## Cl2 F4 Ga1 Tl1 in C2/m, no. 12
r2SCAN results
a-axis length: 9.748 Å
cell length b: 6.342 Å
c-axis length: 4.930 Å
theoretical density: 5.298 g/cc
average nearest-neighbour interatomic distance: 2.056 Å
angle β between the conventional lattice vectors a and c: 120.0 deg

## As2 Ga4 N1 Sb1 in I-42m, no. 121, at 0.5 GPa
r2SCAN results
a-axis length: 5.509 Å
c-axis length: 10.70 Å
theoretical density: 5.774 g/cc
average nearest-neighbour interatomic distance: 2.191 Å

## RhIn2 in Cmc21, -1.5% uniaxial strain along [001]
r2SCAN results
a-axis length: 3.042 Å
cell length b: 13.27 Å
c-axis length: 6.559 Å
theoretical density: 8.343 g/cc
average nearest-neighbour interatomic distance: 2.665 Å
shortest In–X distance (X in the first shell): 2.649 Å

## monoclinic Cu2SiS3, +3.6% uniaxial strain along [001]
r2SCAN results
a-axis length: 6.323 Å
cell length b: 10.96 Å
c-axis length: 6.515 Å
theoretical density: 3.934 g/cc
average nearest-neighbour interatomic distance: 2.184 Å
shortest S–X distance (X in the first shell): 2.101 Å
observed: Cu2SiS3 (low-temperature form, Cc): a = 5.29, c = 10.156 Å (298 K, on the paper's own axes); unstrained Cu2SiS3 (low-temperature, Cc): density = 3.63 g/cm³

## Cs1 Ir1 Te2 in R-3m, no. 166, +0.75% uniaxial strain along [0001]
r2SCAN results
a-axis length: 4.154 Å
c-axis length: 25.01 Å
theoretical density: 7.734 g/cc
average nearest-neighbour interatomic distance: 2.975 Å
shortest Ir–X distance (X in the first shell): 2.712 Å
largest Ir–ligand distance in the first coordination shell: 2.712 Å

## marcasite FeS2 in Pnnm
r2SCAN results
a-axis length: 4.428 Å
cell length b: 5.401 Å
c-axis length: 3.380 Å
theoretical density: 4.929 g/cc
average nearest-neighbour interatomic distance: 2.213 Å
shortest S–X distance (X in the first shell): 2.205 Å
observed: a = 4.447, b = 5.429, c = 3.385 Å (marcasite, single crystal, 160 K, Pnnm setting, single-crystal X-ray diffraction, on the paper's own axes), density = 4.89 g/cm³ (marcasite)

## Cd1 Hg1 Mg2 Se4 in Pm, no. 6, +1.5% biaxial strain in the (100) plane
r2SCAN results
a-axis length: 7.256 Å
cell length b: 4.502 Å
c-axis length: 7.486 Å
theoretical density: 4.791 g/cc
average nearest-neighbour interatomic distance: 2.610 Å
shortest Hg–X distance (X in the first shell): 2.647 Å

## Cs2NaLiSe2 in P-4m2
PBEsol results
a-axis length: 4.813 Å
c-axis length: 7.924 Å
theoretical density: 4.104 g/cc
average nearest-neighbour interatomic distance: 3.091 Å

## As4 Cu1 Zr2 in P-4m2, no. 115
r2SCAN results
a-axis length: 3.766 Å
c-axis length: 9.146 Å
theoretical density: 6.987 g/cc
average nearest-neighbour interatomic distance: 2.594 Å
shortest Cu–X distance (X in the first shell): 2.388 Å
largest Cu–ligand distance in the first coordination shell: 2.388 Å

## Ga1 Y1 Zn1 in P63mc, no. 186, at 8 GPa
r2SCAN results
a-axis length: 4.282 Å
c-axis length: 6.932 Å
theoretical density: 6.761 g/cc
average nearest-neighbour interatomic distance: 2.638 Å
shortest Y–X distance (X in the first shell): 2.880 Å
largest Y–ligand distance in the first coordination shell: 3.466 Å

## Au3 In3 Pd2 in P-62m, no. 189
r2SCAN results
a-axis length: 7.215 Å
c-axis length: 3.272 Å
theoretical density: 12.93 g/cc
average nearest-neighbour interatomic distance: 2.782 Å

## La1 Ni2 P2 in I4/mmm, no. 139
r2SCAN results
a-axis length: 3.991 Å
c-axis length: 9.693 Å
theoretical density: 6.845 g/cc
average nearest-neighbour interatomic distance: 2.453 Å
shortest Ni–X distance (X in the first shell): 2.289 Å
largest Ni–ligand distance in the first coordination shell: 2.289 Å
observed: a = 4.007, c = 9.632 Å (295 K, X-ray diffraction)

## Pt1 W1 in P-1, no. 2
r2SCAN results
a-axis length: 2.742 Å
cell length b: 4.933 Å
c-axis length: 5.286 Å
theoretical density: 20.46 g/cc
average nearest-neighbour interatomic distance: 2.705 Å

## Al2 In1 N6 Sc3 in Pmmm, no. 47
HSE06 results
a-axis length: 3.084 Å
cell length b: 4.422 Å
c-axis length: 9.340 Å
theoretical density: 5.054 g/cc
average nearest-neighbour interatomic distance: 2.140 Å

## rock-salt PbTe in Fm-3m, +3.6% uniaxial strain along [111]
r2SCAN results
a-axis length: 6.564 Å
theoretical density: 7.874 g/cc
average nearest-neighbour interatomic distance: 3.282 Å
shortest Pb–X distance (X in the first shell): 3.282 Å
largest Pb–ligand distance in the first coordination shell: 3.282 Å
average lateral strain: -1.163 %
observed: unstrained PbTe (Fm-3m): density = 8.2379 g/cm³ (single crystal, 303.2 K); unstrained PbTe (cubic NaCl type, Fm-3m): a = 6.45 Å (300 K)

## Hf2 Se6 Ti1 in C2/m, no. 12
r²SCAN+D3(BJ) results
a-axis length: 16.45 Å
cell length b: 3.692 Å
c-axis length: 7.638 Å
theoretical density: 6.540 g/cc
average nearest-neighbour interatomic distance: 2.607 Å
angle β between the conventional lattice vectors a and c: 105.8 deg

## Ag1 Al3 Cu1 Pt1 in Pmm2, no. 25
r2SCAN results
a-axis length: 4.137 Å
cell length b: 4.141 Å
c-axis length: 5.987 Å
theoretical density: 7.243 g/cc
average nearest-neighbour interatomic distance: 2.507 Å

## Ag1 Al1 S4 Si1 in I-4, no. 82, +1% biaxial strain in the (001) plane
r2SCAN results
a-axis length: 5.789 Å
c-axis length: 9.305 Å
theoretical density: 3.101 g/cc
average nearest-neighbour interatomic distance: 2.214 Å
shortest Si–X distance (X in the first shell): 2.134 Å
largest Si–ligand distance in the first coordination shell: 2.134 Å

## C2 Mo3 N3 Ta2 in P-6m2, no. 187
r2SCAN results
a-axis length: 2.929 Å
c-axis length: 14.18 Å
theoretical density: 11.28 g/cc
average nearest-neighbour interatomic distance: 2.188 Å

## Au1 Sb1 Sn1 in P3m1, no. 156, at 1.5 GPa
r2SCAN results
a-axis length: 4.083 Å
c-axis length: 5.058 Å
theoretical density: 9.945 g/cc
average nearest-neighbour interatomic distance: 2.787 Å
shortest Sb–X distance (X in the first shell): 2.782 Å
largest Sb–ligand distance in the first coordination shell: 2.782 Å

## Ga1 Nb5 in Cmmm, no. 65
r2SCAN results
a-axis length: 4.470 Å
cell length b: 13.63 Å
c-axis length: 3.443 Å
theoretical density: 8.459 g/cc
average nearest-neighbour interatomic distance: 2.801 Å

## Cd1 Mg3 O4 in Pmmm, no. 47
HSE06 results
a-axis length: 3.059 Å
cell length b: 4.376 Å
c-axis length: 6.199 Å
theoretical density: 4.990 g/cc
average nearest-neighbour interatomic distance: 2.121 Å

## alpha-SnS in Pnma, +1% uniaxial strain along [001]
r2SCAN results
a-axis length: 11.36 Å
cell length b: 3.943 Å
c-axis length: 4.596 Å
theoretical density: 4.864 g/cc
average nearest-neighbour interatomic distance: 2.638 Å
shortest S–X distance (X in the first shell): 2.638 Å
observed: SnS (Pnma): a = 11.2, b = 3.987, c = 4.334 Å (diffraction, on the paper's own axes); unstrained SnS (herzenbergite, Pnma): density = 5.22 g/cm³

## Al3 Cu1 Fe2 in P4/mmm, no. 123
r2SCAN results
a-axis length: 2.905 Å
c-axis length: 8.471 Å
theoretical density: 5.950 g/cc
average nearest-neighbour interatomic distance: 2.452 Å
average bond length from Fe to its 14 closest atoms: 2.638 Å